DFT results

Within LDA, cubic K₂O [Fm3̄m] is found to have a volume of 19.9 Å³ per atom. Experiment gives K2O (Fm-3m) a volume of 22.22 Å³/atom (diffraction).
Within MACE-MPA-0 (machine-learned potential), hexagonal La₂Si₃O₉ [P6₃/m] is found to have a volume of 14.8 Å³ per atom.
α-GeTe [R3m] was studied in r2SCAN, where its volume equals 27.7 Å³ per atom. Measurements on GeTe (Fm-3m) find a volume of 27.16 Å³/atom (diffraction).
Within PBEsol, tetragonal NbScBa₂O₆ [P4/mmm] (+1% uniaxial strain parallel to [110]) is found to have a volume of 13.9 Å³ per atom.
Within PBE, SC16 GaAs is found to have a volume of 22.1 Å³ per atom. Measurements on GaAs (F-43m) find a volume of 22.59 Å³/atom (diffraction).
Within PBEsol, Cu3SbSe4 [I-42m] is found to have a volume of 22.2 Å³ per atom. As measured, it has a volume of 22.59 Å³/atom (diffraction).
orthorhombic Pd₅Eu₃Si [Imma] was studied in PBE+U, where its volume equals 21.4 Å³ per atom.
Within rigid-ion Morse (force field), orthorhombic ZrSi₃O₈ [C222] (remark: doubtful: it relaxed to a cell whose proportions differ from the given one's by over 8%) is found to have a volume of 10.4 Å³ per atom.
Within PBEsol, In4SiO8 [C2/m] is found to have a volume of 12.9 Å³ per atom.
hexagonal MgS [P6₃mc] was studied in PET-MAD-S 1.6 (machine-learned potential), where its volume equals 22.7 Å³ per atom. When MgS (Fm-3m) is measured, the volume is 17.61 Å³/atom (diffraction).
Within MACE-MPA-0 (machine-learned potential), orthorhombic NbTaO₅ [Pmn2₁] (-1% uniaxial strain parallel to [010]) is found to have a volume of 14.4 Å³ per atom.
Within MACE-MPA-0 (machine-learned potential), cubic Mg₃As₂ [Pn3̄m] is found to have a volume of 24.4 Å³ per atom. When it is measured, the volume is 22.70 Å³/atom (diffraction).
Within PBE, rhombohedral Li₆TeO₆ [R3̄] ((0001) in-plane biaxial strain of +1.2%) is found to have a volume of 10.3 Å³ per atom. As measured, unstrained Li6TeO6 (R-3) has a volume of 9.70 Å³/atom (diffraction).
tetragonal Ta₄PBr [P4mm] was studied in MACE-MPA-0 (machine-learned potential), where its volume equals 19.8 Å³ per atom.
monoclinic Zn₃CdMg₂O₆ [Cm] (-1.5% uniaxial strain parallel to [001]) was studied in PBEsol, where its volume equals 12.4 Å³ per atom.
Within PBEsol, monoclinic Ni₃PdRu₄Si₄ [Pm] (+0.5% uniaxial strain parallel to [010]) is found to have a volume of 12.3 Å³ per atom.
Within PBEsol, tetragonal Zr₃HfSe₈ [P4/mmm] (at 5 GPa) is found to have a volume of 21.8 Å³ per atom.
Within PET-OMat-S+D3(BJ) (machine-learned potential), Mo2SSe3 [P-3m1] (-0.8% biaxial strain in the (0001) plane) is found to have a volume of 18.9 Å³ per atom.
Within PBEsol, rhombohedral AlGaP₂ [R3m] ((0001) in-plane biaxial strain of +1.2%) is found to have a volume of 20.7 Å³ per atom.
Within PET-OMat-S (machine-learned potential), monoclinic Ni₃CoGe₄ [Pm] (-3% uniaxial strain parallel to [001]) is found to have a volume of 13.4 Å³ per atom.
Within PBEsol, CsAuSe [Cmcm] is found to have a volume of 35.4 Å³ per atom. Experiment gives it a volume of 35.34 Å³/atom (diffraction).
Within PBEsol, CaCo2O4 [Fd-3m] is found to have a volume of 10.5 Å³ per atom.
Within LDA, Pb2NbTiO6 [P4/mmm] (+2.4% biaxial strain in the (110) plane) is found to have a volume of 12.7 Å³ per atom.
monoclinic Ni₄Ti₄GeSi₃ [Pm] (at 12 GPa) was studied in MACE-MPA-0 (machine-learned potential), where its volume equals 12.6 Å³ per atom.